- ScWCo in Imma: MACE-MPA-0 (machine-learned potential) bulk modulus 157 GPa
- B₄N₃P in Amm2: DFT (r2SCAN) bulk modulus 286 GPa
- AgGaSe2 in P42/m: DFT (PBEsol) bulk modulus 8 GPa; vs lab value: AgGaSe2 (chalcopyrite, I-42d): bulk modulus = 65 GPa
- ZrSnS2Se2 in C2/m: rVV10 bulk modulus 35 GPa
- SrNiMnGe₂ in I4̄m2: MACE-MPA-0 (machine-learned potential) bulk modulus 68 GPa
- Pt10PbGe in Pmmm, on the lattice of Pt10SnPb: DFT (r2SCAN) bulk modulus 195 GPa
- ScMoN₂ in R3̄m: PET-OMAD-S (machine-learned potential) bulk modulus 276 GPa
- MgIn2Se2Te2 in C2: DFT (r2SCAN) bulk modulus 28 GPa
- TaNbCo3Ni3 in Amm2: PET-OMat-S (machine-learned potential) bulk modulus 224 GPa
- Ba3Ag3Cd2GaGe6 in F222: PET-OMat-S (machine-learned potential) bulk modulus 50 GPa
- HfFeIr₂ in P4/mmm: hybrid DFT (HSE06) (remark: doubtful: the cell isn't fully relaxed) bulk modulus 227 GPa
- MgAgHg₂Te₄ in Ama2: DFT (r2SCAN) bulk modulus 40 GPa
- Ti₆Cr₅Al in Immm: SevenNet-0 (machine-learned potential) bulk modulus 157 GPa
- MoFeIrGe in R3m: PET-OMat-S (machine-learned potential) bulk modulus 192 GPa
- NaBiPb2O6 in C2/m: DFT (PBEsol) bulk modulus 41 GPa
- LaAu₅ in P6/mmm: DFT (r2SCAN) bulk modulus 120 GPa
- Ag₃Ru₄ in R3̄m: PET-OMAD-S (machine-learned potential) bulk modulus 185 GPa
- Au₂InSeS₂ in Cc: PET-OMAD-S (machine-learned potential) bulk modulus 33 GPa
- Mg2NiAg in Fm-3m: MACE-MPA-0 (machine-learned potential) bulk modulus 69 GPa
- CsCl-type neptunium monoselenide: PBEsol+D3(BJ) bulk modulus 108 GPa; vs lab value: NpSe (Fm-3m): bulk modulus = 60 GPa
- KVSe₂ in P6₃/mmc: MACE-MPA-0 (machine-learned potential) bulk modulus 43 GPa
- HfPdCuIn in F4̄3m: DFT (r2SCAN) bulk modulus 152 GPa
- SrMg₂Sb₂O₈ in P3̄: DFT (PBEsol) bulk modulus 69 GPa
- Rb2LaYTe4 in P2/m: DFT (r2SCAN) bulk modulus 28 GPa
- Pt₄Cu₃Ag₂ in Imm2: PET-OMat-S (machine-learned potential) bulk modulus 164 GPa
- TaSe2 in R-3m, on the lattice of TaS2: rVV10 bulk modulus 94 GPa; vs lab value: unstrained TaSe2 (phase not stated): bulk modulus = 44 GPa
- tetragonal GeS2 in I-42d: SOGGA bulk modulus 22 GPa; vs lab value: GeS2 (amorphous): bulk modulus = 13.5 GPa
- potassium ytterbium diselenide in P6₃/mmc: PET-OMat-S (machine-learned potential) bulk modulus 37 GPa
- PuPt in R3̄m: MACE-MPA-0 (machine-learned potential) (remark: not the ground state) bulk modulus 114 GPa
- MoRu₃Si₂ in P4/mmm: DFT (PBEsol) bulk modulus 291 GPa
- TaCuAl in Imma: HISS bulk modulus 182 GPa
- InGa₅BSb₇ in R3m: PET-OMAD-S (machine-learned potential) bulk modulus 51 GPa